## tetragonal ordered Hg0.5Mg0.5Se0.75Te0.25 (P-4m2, No. 115), +0.8% biaxial strain in the (100) plane
HSE results
calculated smallest direct gap: 0.916 eV
energy relative to the unstrained cell: 0.862 meV/atom
mean in-plane stress, positive in tension: 0.591 GPa

## orthorhombic Cd3S2Se (Imm2, No. 44)
DFT-LDA results
calculated smallest direct gap: 0.697 eV

## rhombohedral ordered Cd0.8Zn0.2S0.8Se0.2 (R3m, No. 160), +3.6% biaxial strain in the (0001) plane, other dimensions held
HSE results
calculated smallest direct gap: 1.884 eV

## CsTlSnF6 (P312)
B3PW91 results
calculated smallest direct gap: 6.662 eV

## InGa5Sb6 (R3), -1% biaxial strain in the (0001) plane
GW (G₀W₀@r²SCAN) results
calculated smallest direct gap: 0.649 eV

## tetragonal ordered Mg0.5Zn0.5O (P-4m2, No. 115), -4.5% biaxial strain in the (001) plane, other dimensions held
HSE results
calculated smallest direct gap: 3.666 eV
measured: Mg0.5Zn0.5O (alloy, P63mc): band gap = 4.5 eV (film)

## rhombohedral B5P3Sb2 (R3m, No. 160)
HSE results
calculated smallest direct gap: 1.897 eV

## PoTeSe4 (P2/m)
HSE06+D3(BJ) results
calculated smallest direct gap: 0.632 eV

## tetragonal BaS2 (barium disulfide) (I4/mmm, No. 139)
GGA-PBEsol results
calculated smallest direct gap: 1.126 eV

## rhombohedral ordered AlP0.5Sb0.5 (R3m, No. 160)
CAM-B3LYP results
calculated smallest direct gap: 3.693 eV

## trigonal BaCa2Bi2 (P-3m1, No. 164)
revM11 results
calculated smallest direct gap: 5.390 eV

## monoclinic SrCaYAgSe4 (P2/m, No. 10), -0.8% biaxial strain in the (001) plane
HSE results
calculated smallest direct gap: 2.199 eV

## La4S2TeSeH4 (C2/m)
TPSSh results
calculated smallest direct gap: 2.671 eV

## orthorhombic ordered In0.5Ga0.5P (Cmmm, No. 65), at 1.5 GPa
LDA (VWN) results
remark: doubtful: the result may owe much to the strain of another method's geometry
calculated smallest direct gap: 0.867 eV
measured: In0.5Ga0.5P (alloy, F-43m) at ambient pressure: band gap = 1.98 eV

## orthorhombic CsCuS (Cmcm, No. 63), -1.2% uniaxial strain along [010]
r²SCAN results
calculated smallest direct gap: 1.785 eV

## tetragonal Ga7As6P (I-4m2, No. 119)
HSE results
calculated smallest direct gap: 1.532 eV

## monoclinic AlSe (aluminum monoselenide) (C2/m, No. 12)
RS-DDH results
calculated smallest direct gap: 3.061 eV

## trigonal Ba2CdO3 (P-3m1, No. 164)
GGA-PBEsol results
remark: doubtful: two programs disagree under PBEsol
calculated smallest direct gap: 2.329 eV

## Nb2O5 (C2/m), +1.6% uniaxial strain along [100]
HSE results
calculated smallest direct gap: 4.153 eV
measured: unstrained Nb2O5 (orthorhombic, Pbam): band gap = 3.5 eV

## rhombohedral B5PAsSb3 (R3m, No. 160)
SCAN+rVV10 results
calculated smallest direct gap: 1.206 eV

## triclinic GaAsS3Se (P1, No. 1)
HSE results
calculated smallest direct gap: 2.771 eV

## rhombohedral ScInS2 (R3m, No. 160), -1.2% biaxial strain in the (0001) plane
r²SCAN results
calculated smallest direct gap: 1.713 eV

## wurtzite CdS (P63mc), at 6 GPa
WC results
calculated smallest direct gap: 1.158 eV
measured: CdS (greenockite, P63mc) at ambient pressure: band gap = 2.4 eV

## tetragonal K2CdSnS4 (I-4, No. 82)
r²SCAN+D3(BJ)-ATM results
calculated smallest direct gap: 2.368 eV